With DFT-HSE06, we obtain for AgBiOSe (P4/nmm, No. 129) (+1.5% biaxial strain parallel to (110)) a lowest zone-centre optic mode frequency (negative when imaginary) of -32.72 cm⁻¹. Calculations on Li2SbTe (Amm2) with DFT-HSE06 yield a mean density of states in a window of roughly ±0.2 eV centred on E_F of 0.238 states/eV per atom and a mean magnitude of the group velocity on the Fermi surface of 11.81 10⁵ m/s. With r2SCAN+D3(BJ), we obtain for Cu2V3 (I4/mmm, No. 139) (at 6 gigapascals) a V/N of 11.9 Å³ per atom. With PBEsol+D3, we obtain for Al3As2Sb (P3m1, No. 156) a transverse wave speed c_T in a polycrystalline solid of 3.003 km s⁻¹ and a Debye temperature from elastic wave velocities of 340.5 K. Calculations on TiAl3-type Pt3V (+1.5% [110] uniaxial strain, lateral dimensions fixed) with WC yield a magnetic moment per atom of 0.14 μB/atom. In experiments on unstrained Pt3V (I4/mmm), the saturation moment per atom is 0.025 μB (4.2 K, high-field magnetization to 150 kOe). Calculations on BrClO4Pb2Sb2 (Amm2, No. 38) (-1.6% uniaxial strain parallel to [001]) with DFT-r2SCAN yield a total energy per atom referenced to zero strain of 0.658 meV atom⁻¹ and a uniaxial normal stress (compression negative) of -0.676 GPa. With DFT-PBEsol, we obtain for BiGaO4 (Cmmm, No. 65) (remark: doubtful: two programs disagree under PBEsol) a lowest zone-centre optic mode frequency (negative when imaginary) of 83.49 cm⁻¹. Calculations on ordered Sr0.5Ca0.5Cl (R-3m, No. 166) with DFT-PBEsol yield a V/N of 35.6 Å³ per atom.